DFT results

In the lab, SbSeI (Pnma) shows a band gap of 1.7 eV (powder, diffuse reflectance).
Q: What does HSE06 give for orthorhombic antimony selenide iodide (space group Pnma)?
A: The computed band-gap energy is 2.01 eV.

Q: What does r²SCAN give for ScTiFeSi2 (space group C2/m)?
A: The mean atomic volume is 15.1 Å3/atom.

Q: What does r2SCAN+U+rVV10 give for rhombohedral K$_2$LiMoCl$_6$ (space group R3) (remark: the magnetic order is undecided)?
A: The maximum atomic magnetic moment μ$_{max}$ is 2.12 Bohr magnetons, the spontaneous magnetization is 0.05 T and the lowest energy among non-FM spin configurations, referenced to FM is -49 meV per magnetic atom.

Task: estimate the r²SCAN result for tetragonal SrZnCl$_4$ (space group I4$_1$/a).
Answer: density 3.21 g/cc, ΔE vs. competing phases -7 meV/atom and cohesive energy 3.53 eV/atom

Task: estimate the r2SCAN+D4 result for Ag2PSe3 (space group P-1).
Answer: computed band-gap energy 1.04 eV

Q: What does r2SCAN+U give for triclinic BiCoF$_6$ (space group P$\bar{1}$)?
A: The mean atomic volume is 14.7 Å3/atom.

Task: estimate the r2SCAN+rVV10 result for beta-strontium carbodiimide (space group R$\bar{3}$m).
Answer: density 3.12 g/cc and cohesive energy 5.82 eV/atom

Q: What does PBE give for Mg2NiSn (space group P63/mmc)?
A: The E$_{form}$ is -0.06 eV/atom.

Q: What does PBE give for Zr2Bi (space group I4/mmm)?
A: The E$_{form}$ is -0.33 eV/atom.

Task: estimate the PBE result for tetragonal SrTcSi (space group P4/nmm).
Answer: net magnetic moment μ 0.00 μ_B/atom

Q: What does PBE give for PrRe4Si2 (space group Cmmm) (remark: 4f moments left out)?
A: The net magnetic moment μ is 0.00 μ_B/atom.

Q: What does HSE06 give for YRhTe (space group Pnma)?
A: The computed band-gap energy is 0.00 eV.

Task: estimate the PBE result for tetragonal HfVSi (space group P4/nmm).
Answer: net magnetic moment μ 0.00 μ_B/atom

Task: estimate the r²SCAN result for CoO(OH) (space group Pmn21).
Answer: computed derivative of the energy gap with respect to ln V -2.36 eV, pressure derivative of the band gap 10.3 meV per GPa and computed dE_g^dir/d ln V -2.27 eV

Q: What does r²SCAN give for Bi4AuTe5S3 (space group R3m)?
A: The E$_{form}$ is -0.23 eV/atom.

Task: estimate the HSE06 result for orthorhombic Tl$_2$InBr$_3$ (space group Cmcm).
Answer: computed E$_g$^dir 2.19 eV